Calculated properties

CrFe₃Te₄ in P-43m (-3% biaxial strain in the (001) plane) was studied in DFT (LDA), where its density of states N(E) averaged over approximately EF ± 0.2 eV equals 1.457 states/eV per atom, its spin polarization near the Fermi level equals -33.25 % and its largest on-site spin moment equals 2.216 Bohr magnetons.
Sc₃CoPb₃Ge₂ in P-62m (on the lattice of Sc3CoGa3Ge2) was studied in DFT (PBEsol), where its density of states N(E) averaged over approximately EF ± 0.2 eV equals 0.570 states/eV per atom, its c11 equals 208.8 GPa, its c12 equals 339.3 GPa, its c13 equals 131.9 GPa, its c33 equals 244.2 GPa and its c44 equals 48.94 GPa.
Within DFT (r2SCAN), Co₂HfSi₂ in I4/mmm (+2% uniaxial strain along [110]) is found to have a density of states N(E) averaged over approximately EF ± 0.2 eV of 0.480 states/eV per atom, an energy relative to the unstrained structure of 5.230 meV atom⁻¹ and a uniaxial stress (+ tensile, − compressive) of 6.049 GPa.
Within BEEF-vdW, PtAl₄Ga in P4/mmm is found to have a density of states N(E) averaged over approximately EF ± 0.2 eV of 0.264 states/eV per atom.
Within PBEsol+SOC, ZrNbC₂ in P4/mmm (on the lattice of TiNbC2) is found to have a density of states N(E) averaged over approximately EF ± 0.2 eV of 0.290 states/eV per atom and an average electron speed at the Fermi level of 6.997 10⁵ m/s.
γ''-NbNi3 in I4/mmm (+1% uniaxial strain along [001]) was studied in mTASK, where its density of states N(E) averaged over approximately EF ± 0.2 eV equals 0.363 states/eV per atom and its average electron speed at the Fermi level equals 4.559 10⁵ m/s.
TiNb₂ in Cmcm (+2% biaxial strain in the (100) plane) was studied in hybrid DFT (HSE06), where its density of states N(E) averaged over approximately EF ± 0.2 eV equals 1.037 states/eV per atom, its energy relative to the unstrained structure equals 8.748 meV atom⁻¹ and its average in-plane normal stress (+ tensile, − compressive) equals 3.803 GPa.
ordered In₀.₇₅Ga₀.₂₅P in R-3m (at 1.5 GPa) was studied in TASK (remark: doubtful), where its density of states N(E) averaged over approximately EF ± 0.2 eV equals 0.426 states/eV per atom.
HfTaV₂O₆ in R3 (at 20 GPa) was studied in v2-sregTM, where its density of states N(E) averaged over approximately EF ± 0.2 eV equals 0.345 states/eV per atom, its spin polarization near the Fermi level equals 55.33 % and its largest on-site spin moment equals 2.125 Bohr magnetons.
Within LDA (VWN), iron monoboride in Pnma (spins alternating (010) planes) is found to have a density of states N(E) averaged over approximately EF ± 0.2 eV of 1.022 states/eV per atom and a largest on-site spin moment of 0.832 Bohr magnetons. As measured, FeB (Pnma) has an ordered moment of 1.1 μB (for Fe, 4 K, magnetisation).
Within vdW-DF-C09, rock-salt tin antimonide in Fm-3m is found to have a density of states N(E) averaged over approximately EF ± 0.2 eV of 0.449 states/eV per atom, an average electron speed at the Fermi level of 13.51 10⁵ m/s, a Hill-averaged shear modulus GH of 27.23 GPa, a VRH-averaged elastic modulus E of 70.35 GPa, a VRH Poisson's ratio of 0.292 and a speed of sound (longitudinal, polycrystalline) of 3.675 km s⁻¹.
Ca2MgAu4Ga3 in P-4m2 was studied in rMS-RPBEl, where its density of states N(E) averaged over approximately EF ± 0.2 eV equals 0.429 states/eV per atom.